DFT results

Within HSE06, a sheet of InBiNb2S4Se4 is found to have a calculated band gap of 1.0 eV.
An atomically thin sheet of FeCoO4 (biaxial strain ε_∥ = +4%) was studied in LDA, where its ⟨d_NN⟩ equals 1.857 Å, its height difference Δz between the highest and lowest atoms equals 1.744 Å, its minimum first-shell distance around O equals 1.848 Å and its longest O bond length in the first coordination shell equals 1.872 Å.
Pt2Si in P6_3/mmc, No. 194 was studied in PBEsol (remark: doubtful: it relaxed to a cell whose proportions differ from the given one's by over 8%), where its DOS within ~0.2 eV of E_F equals 0.473 states/eV per atom.
fluorite-type CoSi2 in Fm-3m was studied in vdW-DF2, where its DOS within ~0.2 eV of E_F equals 0.401 states/eV per atom and its average v_F equals 6.745 10⁵ m/s.
Within PW91, HfZrNb2O8 in P2/m (remark: doubtful) is found to have a DOS within ~0.4 eV of E_F of 0.636 states/eV per atom.
Within PBE, SiSb in P6_3/mmc, No. 194 is found to have a ΔE_f of 0.3 eV/atom.
Al8P3As5 in Amm2, No. 38 was studied in SCAN (remark: doubtful: it includes the strain energy of another functional's geometry), where its ΔE_f equals -0.7 eV/atom.
Within PBEsol, LuAg2 in I4/mmm, No. 139 (at the lattice parameters of ScAg2) is found to have a DOS within ~0.2 eV of E_F of 0.321 states/eV per atom, an average v_F of 6.720 10⁵ m/s, a direction-averaged Drude plasma frequency of 5.072 eV, an intraband plasma frequency ω_p (E ∥ ab) of 5.318 eV, a ħω_p,c of 4.542 eV and an orientationally averaged ρλ figure of merit of 15.05 10⁻¹⁶ Ω m².
Within PET-MAD-S 1.6 (machine-learned potential), Zn4SSe2Te in P3m1, No. 156 is found to have a mean atomic volume of 23 Å3/atom.
Within PBEsol, HfZr3O8 in Amm2 (-2% biaxial strain in the (001) plane) is found to have a conduction-band effective mass of 0.85 m₀.
Within PBE, NaLiClI in R3m, No. 160 is found to have a mean atomic volume of 26 Å3/atom.
An atomically thin sheet of Ga2Sb4Te9 was studied in PBEsol, where its E_vac − E_VBM equals 4.7 eV.
rutile WO2 was studied in PBE, where its density equals 10.63 g/cm^3, its ⟨d_NN⟩ equals 1.980 Å, its unit-cell edge length a equals 4.995 Å, its lattice parameter c equals 2.701 Å and its avg. NN distance at the W site (6 neighbors) equals 2.032 Å. Experimentally, WO2 (δ, P21/c) has a density of 10.82 g/cm³ (theoretical (X-ray) density).
Within CHGNet 0.3.0 (machine-learned potential), Ti4CN3 in Cmmm, No. 65 (biaxial ε_∥ = +1%, (001) plane) is found to have a mean atomic volume of 10 Å3/atom.
Within r2SCAN+rVV10, AlBN2 in P-3m1 (remark: doubtful) is found to have a lattice parameter c of 15.07 Å.
Within GFN1-xTB (tight binding), 4H-GeC ((0001)-plane biaxial strain: +2%, cell clamped out of plane) is found to have a calculated band gap of 2.6 eV.
AgCu3Ni2Sn2 in Pmm2 (+1.5% uniaxial strain along [100]) was studied in PBEsol, where its DOS within ~0.2 eV of E_F equals 0.452 states/eV per atom, its energy difference ΔE with respect to the unstrained lattice equals 0.781 meV/atom and its uniaxial stress (tension positive) equals 1.006 GPa.
Within PBE, Ta3Al5 in Pmmm, No. 47 is found to have a unit-cell edge length a of 3.876 Å, a lattice parameter b of 4.077 Å, a lattice parameter c of 8.309 Å, a density of 8.569 g/cm^3, a ⟨d_NN⟩ of 2.775 Å and a minimum first-shell distance around Al of 2.738 Å.
Within GFN1-xTB (tight binding), Ga6AlN2As5 in Cm, No. 8 is found to have an arithmetic mean of the Voigt and Reuss shear moduli of 32.98 GPa, a VRH Young's modulus of 84.22 GPa, a Voigt-Reuss-Hill Poisson ratio ν_VRH of 0.277, a polycrystalline longitudinal sound velocity of 4.609 km s⁻¹, a polycrystalline shear wave velocity of 2.561 km s⁻¹ and a Debye temperature (elastic) of 312.8 K.
Within SCAN, Pb4SSe3 in P-6m2, No. 187 is found to have a conduction-band effective mass of 0.26 m₀.
Within PBEsol, Fe4PtNi5 in P2/m, No. 10 (biaxial ε_∥ = -3%, (100) plane) is found to have a mean atomic volume of 11 Å3/atom.
Within r2SCAN, Ga5P3As2 in Imm2, No. 44 is found to have a mean atomic volume of 21 Å3/atom.
Within LAK, an atomically thin sheet of Sb2SeTe2 (biaxial strain ε_∥ = +3%) (remark: doubtful) is found to have an electron affinity χ of 4.3 eV.
CsGeFI2 in Pm, No. 6 was studied in PBEsol, where its ΔE_f equals -1.5 eV/atom.
Sn3Ge2Si in Cm, No. 8 (-3.6% axial strain in the [100] direction) was studied in r2SCAN, where its unit-cell edge length a equals 13.72 Å, its lattice parameter b equals 4.310 Å, its lattice parameter c equals 6.118 Å, its density equals 5.325 g/cm^3, its ⟨d_NN⟩ equals 2.517 Å and its minimum first-shell distance around Si equals 2.369 Å.
Sc4GeO8 in C2/m, No. 12 was studied in PBEsol, where its conduction-band effective mass equals 0.82 m₀.
NiAg in R-3m, No. 166 (+1.5% axial strain in the [0001] direction) was studied in EAM (force field), where its mean atomic volume equals 15 Å3/atom.
beta-FeB in Pnma, No. 62 (biaxial ε_∥ = -0.8%, (001) plane) was studied in PET-OMat-S (machine-learned potential), where its mean atomic volume equals 8 Å3/atom. In the lab, unstrained FeB (Pnma) shows a volume of 8.23 Å³/atom (300 K, diffraction).
Al5P4As in Imm2, No. 44 was studied in PBE, where its unit-cell edge length a equals 3.927 Å, its lattice parameter b equals 19.63 Å, its lattice parameter c equals 5.547 Å, its density equals 2.593 g/cm^3 and its ⟨d_NN⟩ equals 2.393 Å.
Within PBE+D3(BJ), MoVS2Se2 in P-6m2 is found to have a mean atomic volume of 18 Å3/atom.
Within PBE, NaGe3P3 in Pmc2_1, No. 26 (biaxial ε_∥ = -1%, (001) plane) is found to have a mean atomic volume of 23 Å3/atom. Experiment gives unstrained NaGe3P3 (Pmc21) a volume of 22.51 Å³/atom (93 K, diffraction).
Ru2Cu3 in R-3m, No. 166 was studied in SevenNet-l3i5 (machine-learned potential), where its arithmetic mean of the Voigt and Reuss shear moduli equals 48.81 GPa, its VRH Young's modulus equals 133.9 GPa, its second-order elastic constant C11 equals 276.4 GPa, its second-order elastic constant C12 equals 151.3 GPa, its second-order elastic constant C13 equals 109.8 GPa and its second-order elastic constant C33 equals 274.4 GPa.